Computed values

Q: What does r2SCAN+rVV10 give for AlTi₂(101̄0) [P6₃/mmc, #194] (11.7 Å slab)?
A: The density of states within about 0.2 eV of the Fermi level is 1.312 states/eV per atom.

Q: What does HSE12s give for Ru₄WTi₃ [R3̄m, #166]?
A: The density of states within about 0.2 eV of the Fermi level is 0.507 states/eV per atom.

Q: What does r2SCAN+rVV10 give for the (100) surface of YMn2PN [Cmcm] (5.4 Å film)?
A: The density of states within about 0.2 eV of the Fermi level is 0.524 states/eV per atom, the spin polarisation near the Fermi level is -3.43 % and the largest spin moment on one atom is 3.099 μB.

Q: What does HSE give for the (110) surface of Zr2NbIn [P4/mmm] (9.9 Å film)?
A: The density of states within about 0.2 eV of the Fermi level is 1.022 states/eV per atom.

Q: What does rev-vdW-DF2 give for the (110) surface of Hf4C3N [P4/mmm] (11.4 Å film)?
A: The density of states within about 0.2 eV of the Fermi level is 0.157 states/eV per atom.

Q: What does r²SCAN give for V3Cr2Ru [P4/mmm]?
A: The density of states within about 0.2 eV of the Fermi level is 0.676 states/eV per atom.

Task: estimate the GGA-PBEsol result for Si₅C₃(112̄0) [P3m1, #156] (7.9 Å slab).
Answer: density of states within about 0.2 eV of the Fermi level 0.223 states/eV per atom

Q: What does LDA give for the (110) surface of Mg4CuO5 [I4/mmm] (8.4 Å film)?
A: The density of states within about 0.2 eV of the Fermi level is 0.245 states/eV per atom, the spin polarisation near the Fermi level is -33.26 % and the largest spin moment on one atom is 0.445 μB.

Q: What does GAM give for Ga4BP4Sb [R3m]?
A: The density of states within about 0.2 eV of the Fermi level is 0.080 states/eV per atom.

Task: estimate the GGA-PBEsol result for a (101̄0)-oriented film of Ir₃Ti₄ (about 13 Å thick, with hafnium in place of the outermost titanium) (remark: doubtful: the average over energy may be far from the value at the Fermi level itself, and can even change the other way).
Answer: density of states within about 0.2 eV of the Fermi level 0.777 states/eV per atom

Task: estimate the BEEF-vdW result for the (010) surface of VMoAs4 [Cm] (8.2 Å film).
Answer: density of states within about 0.2 eV of the Fermi level 0.436 states/eV per atom

Task: estimate the GGA-PBEsol result for Sn₂V(101) [I4/mcm, #140] (4.1 Å slab).
Answer: density of states within about 0.2 eV of the Fermi level 0.648 states/eV per atom

Q: What does HSE give for TaTi₂Si₆(001) [C222, #21] (13.1 Å slab)?
A: The density of states within about 0.2 eV of the Fermi level is 0.402 states/eV per atom.

Task: estimate the HSE result for Cu₃NiCo(112̄0) [R3m, #160] (5.0 Å slab).
Answer: density of states within about 0.2 eV of the Fermi level 0.244 states/eV per atom, spin polarisation near the Fermi level -24.43 % and largest spin moment on one atom 2.079 μB

Task: estimate the HSE result for Y₃Ge₂(100) [P4/mbm, #127] (11.3 Å slab).
Answer: density of states within about 0.2 eV of the Fermi level 0.709 states/eV per atom

Q: What does r²SCAN give for NbTaTi(100) [I4mm, #107] (4.9 Å slab)?
A: The density of states within about 0.2 eV of the Fermi level is 1.049 states/eV per atom.

Task: estimate the TASK result for BiSn₂Zn [R3m, #160].
Answer: density of states within about 0.2 eV of the Fermi level 0.361 states/eV per atom and mean Fermi velocity 9.947 10⁵ m/s

Task: estimate the r²SCAN result for Pt₂Mg₅(001) [C2/c, #15] (7.5 Å slab).
Answer: density of states within about 0.2 eV of the Fermi level 0.386 states/eV per atom

Task: estimate the GGA-PBEsol result for V₂Ta₂C₃ [C2/m, #12].
Answer: density of states within about 0.2 eV of the Fermi level 0.517 states/eV per atom, shear modulus (Hill average) 145.4 GPa, Young's modulus (Hill average) 365.9 GPa, Poisson's ratio (Hill average) 0.258, longitudinal speed of sound in a polycrystal 6.462 km/s and transverse speed of sound in a polycrystal 3.689 km/s

Q: What does vdW-DF-C09 give for the (10-10) surface of Hf2ZrMo3N6 [P-62m] (13.2 Å film)?
A: The density of states within about 0.2 eV of the Fermi level is 0.396 states/eV per atom.

Q: What does HSE give for the (001) surface of Hf6Fe5Ni [Immm] (13.2 Å film)?
A: The density of states within about 0.2 eV of the Fermi level is 0.514 states/eV per atom.

Task: estimate the r²SCAN result for the (110) surface of Sr6GeN2 [C2/m] (9.5 Å film).
Answer: density of states within about 0.2 eV of the Fermi level 0.591 states/eV per atom

Task: estimate the mBEEF result for Al₃AgNi₂(110) [P4/mmm, #123] (10.2 Å slab) (remark: doubtful).
Answer: density of states within about 0.2 eV of the Fermi level 0.407 states/eV per atom

Q: What does HSE give for Al₃ZnLa₃Si₂(101̄0) [P6̄2m, #189] (18.7 Å slab)?
A: The density of states within about 0.2 eV of the Fermi level is 0.266 states/eV per atom.

Task: estimate the SCAN+rVV10 result for a (001)-oriented film of Ir₂Cr (approximately 8 Å in thickness, {0001}-oriented in the parent hexagonal frame, gold in place of the outermost iridium).
Answer: density of states within about 0.2 eV of the Fermi level 0.793 states/eV per atom, spin polarisation near the Fermi level 36.63 % and largest spin moment on one atom 3.244 μB

Task: estimate the HSE result for Pd₅Te(100) [Cmmm, #65] (8.1 Å slab).
Answer: density of states within about 0.2 eV of the Fermi level 0.570 states/eV per atom

Task: estimate the HSE result for rocksalt plutonium monoantimonide (remark: doubtful: the cells may be in different spin or electronic states, so their differences needn't come from the stated change).
Answer: density of states within about 0.2 eV of the Fermi level 1.373 states/eV per atom, spin polarisation near the Fermi level 88.48 % and largest spin moment on one atom 5.007 μB
Measurements on it find an ordered moment of 0.75 μB (for Pu, at a low temperature, by neutron diffraction, on a single crystal).

Q: What does PBEsol+SOC give for AuCrTe2 [R-3m]?
A: The density of states within about 0.2 eV of the Fermi level is 0.191 states/eV per atom, the largest spin moment on one atom is 3.043 μB and the largest orbital moment on one atom, in size is 0.058 μB.

Task: estimate the HSE result for AlHf₂N(112̄0) [R3̄m, #166] (4.7 Å slab).
Answer: density of states within about 0.2 eV of the Fermi level 0.361 states/eV per atom

Task: estimate the vdW-DF-cx result for a (100) film of MgRh2Zn2 (about 14 Å thick (on the ordered crystal's own axes), with Al for the outermost Zn).
Answer: density of states within about 0.2 eV of the Fermi level 0.360 states/eV per atom

Q: What does HSE give for AgZr₂Hf(110) [P4/mmm, #123] (6.7 Å slab)?
A: The density of states within about 0.2 eV of the Fermi level is 0.989 states/eV per atom.

Q: What does WC give for NbPd4 [I4/m]?
A: The density of states within about 0.2 eV of the Fermi level is 0.774 states/eV per atom.